DFT results

Mg$_{2}$MnN$_{3}$ (No. 2); PBEsol (remark: doubtful: the gap is so narrow that the bands may be crossed or inverted); calculated E$_{g}$ (direct) 0.168 eV
barium indate (Ba$_{2}$In$_{2}$O$_{5}$) (No. 12); PBEsol; 50th-percentile optical transition energy 7.268 eV
NaGaCl$_{3}$Br (No. 8), uniaxial strain ∥ [010]: -1.2%; r2SCAN; unit cell dimension a 9.825 angstrom; unit-cell parameter b 9.987 angstrom; unit-cell parameter c 7.245 angstrom; theoretical density 2.607 g/cm3; mean nearest-neighbour (NN) spacing 2.320 angstrom; minimum first-shell coordination distance d$_{min}$ of Br 2.329 angstrom
HfSiGe$_{2}$O$_{8}$ (No. 12); revTPSS; hole conductivity effective mass (directional harmonic mean) 1.524 m0
mercuric sulfide (HgS) (No. 156); r2SCAN; volume per atom 26 Å³/atom; vs observed: HgS (F-43m): volume = 25.05 Å³/atom (diffraction)
ordered Mg$_{0.75}$Hg$_{0.25}$S$_{0.75}$Se$_{0.25}$ (No. 38); PET-OMat-S (machine-learned potential); lowest ω$_{opt}$(Γ) (< 0 if imaginary) 34.32 cm-1
ordered MgBeS$_{1.5}$Te$_{0.5}$ (No. 47); r2SCAN; E$_{form}$ -0.8 eV per atom
CoCu$_{3}$Al$_{4}$ (No. 123); N12; net magnetization 0.0 μ_B/atom
Y$_{4}$Au$_{3}$Zn (No. 123), -3% equibiaxial strain in (001); PBEsol; calculated bandgap 0.0 eV
TiCo$_{2}$CuAlGa (No. 25), ordering with Pmm2 symmetry, 0% of pairs unlike; PBEsol; volume per atom 12 Å³/atom
h-boron nitride (No. 194), biaxially strained by -4.5% in the (0001) plane, cell otherwise fixed; rev-vdW-DF2; calculated bandgap 3.9 eV; vs observed: unstrained BN (hexagonal, P63/mmc): band gap = 6.0 eV
CI$_{3}$F (No. 62), external pressure of 6 GPa; B1WC; calculated bandgap 2.7 eV